Computed values

[PBEsol] trigonal AlBPSb in P3m1, No. 156: B0 = 91 GPa
[r2SCAN] WC-type HfS in P-6m2: D(E) averaged from about 0.2 eV below to about 0.2 eV above EF = 0.062 states/eV per atom
[PET-OMAD-S (machine-learned potential)] defect chalcopyrite HgAl2Se4 in I-4, No. 82: c44 = 27.94 GPa, Hill-averaged Poisson ratio = 0.268, vL (polycrystal) = 3.393 km/s, transverse sound velocity vt of the polycrystalline aggregate = 1.911 km/s, θD from the mean sound velocity = 215.7 K
[PBE] hexagonal ZrMoN2 in P-6m2, No. 187: D(E) averaged from about 0.2 eV below to about 0.2 eV above EF = 0.517 states/eV per atom, average Fermi velocity = 2.583 10⁵ m/s
[PW91] orthorhombic scandium monogermanide in Cmcm, No. 63: D(E) averaged from about 0.2 eV below to about 0.2 eV above EF = 0.508 states/eV per atom
[HSE06] rock-salt barium sulfide in Fm-3m, No. 225, -1.6% (110) biaxial strain: theoretical lowest direct bandgap = 3.167 eV; vs observed: unstrained BaS (NaCl structure, Fm-3m): smallest direct gap 3.94 eV (2 K, at X)
[PBE] alpha-magnesium: theoretical bandgap = 0.00 eV; vs observed: band gap 0 eV (hex, a metal, no gap)
[PBEsol] antifluorite potassium selenide: B0 = 18 GPa
[PET-MAD-S 1.6+D3(BJ) (machine-learned potential)] indium nitride, +4.5% (0001) biaxial strain: average volume per atom = 16.1 Å3/atom; vs observed: unstrained InN (P63mc): volume 15.39 Å³/atom (diffraction)
[PBEsol] zinc-blende beryllium telluride: electron effective mass m* = 0.34 m_e
[PBEsol] c-boron nitride, +2% (110) biaxial strain: average volume per atom = 6.1 Å3/atom; vs observed: unstrained BN (F-43m): volume 5.91 Å³/atom (diffraction)
[PBEsol] B2AsBi in P-4m2: crystallographic density Dx = 7.620 g/cm^3, mean NN distance = 2.169 Å, cell length a = 3.596 Å, lattice constant c = 5.147 Å, average of the 4 shortest interatomic distances from the Bi site = 2.306 Å
[PBE] zinc-blende boron arsenide, pressure: 7.5 GPa: average volume per atom = 13.2 Å3/atom; vs observed: BAs (F-43m) at ambient pressure: volume 13.63 Å³/atom (diffraction)
[LDA] LiF in Fm-3m: vL (polycrystal) = 7.683 km/s, transverse sound velocity vt of the polycrystalline aggregate = 4.652 km/s, θD from the mean sound velocity = 782.6 K; vs observed: longitudinal speed of sound 7.2 km/s (298 K), transverse speed of sound 4.29 km/s (298 K), Debye temperature 732 K (measured at about half the Debye temperature)
[PET-OMAD-S (machine-learned potential)] GaB3P4 in P-43m: Hill-averaged shear modulus GH = 95.30 GPa, aggregate Young's modulus Y (VRH) = 231.7 GPa, largest normal-mode wavenumber at the simulation cell's Brillouin-zone center = 700.6 1/cm, mixing energy relative to BP and GaP in the F-43m structure = 196.9 meV/atom, Hill-averaged Poisson ratio = 0.216, calculated Vickers hardness (empirical relation) = 14.39 GPa
[PBEsol] hexagonal HfZr2NbN4 in P-6m2, No. 187: average volume per atom = 11.3 Å3/atom
[PBEsol] D022 tantalum trialuminide: D(E) averaged from about 0.4 eV below to about 0.4 eV above EF = 0.189 states/eV per atom, Hill-averaged shear modulus GH = 109.6 GPa, aggregate Young's modulus Y (VRH) = 260.6 GPa, c11 = 260.4 GPa, c12 = 102.4 GPa, c13 = 59.33 GPa
[LDA] L12 ScPt3 in Pm-3m, +4.5% uniaxial strain along [001]: D(E) averaged from about 0.2 eV below to about 0.2 eV above EF = 0.668 states/eV per atom, average Fermi velocity = 3.888 10⁵ m/s, ΔE vs. the undeformed cell = 20.87 meV/atom, uniaxial stress σ (positive in tension) = 9.991 GPa
[PBEsol] antifluorite rubidium sulfide: theoretical bandgap = 2.00 eV
[MACE-MPA-0 (machine-learned potential)] tetragonal LiNiBC in P4/nmm, No. 129: lowest zone-center optical phonon frequency (negative if imaginary) = -117.3 1/cm
[PBEsol] BaSrTe2 in P4/mmm: average volume per atom = 39.2 Å3/atom
[PET-MAD-S 1.6 (machine-learned potential)] naquite (iron monosilicide): average volume per atom = 10.7 Å3/atom
[PBEsol] cubic Mg3PbSe4 in P-43m, No. 215: E_f = -0.94 eV atom⁻¹
[HSE06@PBE] rhombohedral lanthanum oxyfluoride in R-3m, No. 166: theoretical lowest direct bandgap = 6.587 eV